Simulation summary

Q: What does GW (G₀W₀@r²SCAN) give for orthorhombic strontium zirconium oxide (space group Pnma, no. 62) ((001) plane strained biaxially by +2%, remaining dimensions unchanged)?
A: The calculated bandgap is 5.3 eV.

Q: What does HSE06 hybrid DFT give for rhombohedral ZnCuSr2 (space group R3m, no. 160) (in the Sr2PtZn lattice)?
A: The calculated bandgap is 0.0 eV.

Task: estimate the TASK result for LuAlNb2O8 (space group Cm) (on the lattice of LuGaNb2O8).
Answer: calculated bandgap 4.1 eV

Q: What does DFT (PBEsol) give for rhombohedral ZnCuPdLa (space group R3m, no. 160) (-1.2% (11-20) biaxial strain)?
A: The calculated bandgap is 0.0 eV.

Task: estimate the DFT (PBEsol) result for monoclinic silver diphosphide (space group P2_1/c, no. 14) (+1% (100) biaxial strain).
Answer: calculated bandgap 0.6 eV

Q: What does optB88-vdW give for orthorhombic TaCs3Te2Po2 (space group Fmm2, no. 42)?
A: The calculated bandgap is 1.4 eV.

Task: estimate the B1WC result for trigonal Ba3OS2 (space group P-3m1, no. 164).
Answer: calculated bandgap 3.0 eV

Q: What does r2SCAN meta-GGA give for rhombohedral rubidium hexafluoroiridate(V) (space group R-3m, no. 166)?
A: The calculated bandgap is 0.4 eV.

Task: estimate the HSE06 hybrid DFT result for cubic Au4PdSr (space group F-43m, no. 216).
Answer: calculated bandgap 0.0 eV

Task: estimate the HSE06 hybrid DFT result for rhombohedral Pb2NaKBr6 (space group R3, no. 146).
Answer: calculated bandgap 3.5 eV

Task: estimate the PBEsol+DMFT result for tetragonal PdCoMn4Ti6 (space group I4/mmm, no. 139).
Answer: calculated bandgap 0.0 eV

Q: What does HISS give for orthorhombic ZnHg3Te4 (space group Amm2, no. 38) (pressure: 2 GPa)?
A: The calculated bandgap is 0.8 eV.

Q: What does HSE06 hybrid DFT give for elpasolite GaKCs2F6 (in the Rb2KGaF6 lattice)?
A: The calculated bandgap is 8.9 eV.

Task: estimate the r2SCAN meta-GGA result for trigonal ZrTi4S5Se5 (space group P3m1, no. 156).
Answer: calculated bandgap 0.0 eV

Task: estimate the evGW0@r²SCAN result for monoclinic IrLiRb2I5Br (space group Cm, no. 8).
Answer: calculated bandgap 3.4 eV

When unstrained BiSBr (Pnma) is measured, the band gap is 1.95 eV (experimental value quoted from Springer Materials).
Task: estimate the r²SCAN+D4+SOC result for monoclinic bismuth sulfide bromide (space group P2_1/m, no. 11) (-0.8% (100) biaxial strain).
Answer: calculated bandgap 1.1 eV

Task: estimate the r2SCAN meta-GGA result for tetragonal Zn2Zr3Hf (space group P4mm, no. 99) (in the HfZr3Au2 lattice).
Answer: calculated bandgap 0.0 eV

When Al0.5In0.5N (alloy, wurtzite, P63mc) is measured, the optical gap is 2.56 eV (film, sputtered on sapphire, degenerate n-type 10^20-10^21 cm-3, Burstein-Moss shifted).
Q: What does PBEsol+D3(BJ) give for trigonal AlInN2 (space group P3m1, no. 156) (-0.5% (11-20) biaxial strain)?
A: The calculated bandgap is 1.1 eV.

Q: What does optB86b-vdW give for monoclinic InGa2Y3N6 (space group C2/m, no. 12)?
A: The calculated bandgap is 0.2 eV.

Experiment gives Al2GaN3 (alloy, P63mc) a band gap of 4.87 eV (film, optical transmittance and reflectance).
Q: What does HSE06 hybrid DFT give for tetragonal Al2GaN3 (space group I4/mmm, no. 139) (pressure: 20 GPa)?
A: The calculated bandgap is 4.6 eV.

Task: estimate the mBJ result for Cd3HgZn2Se6 (space group P1).
Answer: calculated bandgap 1.7 eV

Task: estimate the HSE06 hybrid DFT result for orthorhombic PbAg2Se2Te (space group Cmc2_1, no. 36).
Answer: calculated bandgap 0.0 eV

Q: What does r2SCAN meta-GGA give for Ta2SiP (space group P4mm) (on the lattice of W2SiP)?
A: The calculated bandgap is 0.0 eV.

Task: estimate the v2-sregTM result for tetragonal Al3LiAs2Se2 (space group P-4m2, no. 115).
Answer: calculated bandgap 2.0 eV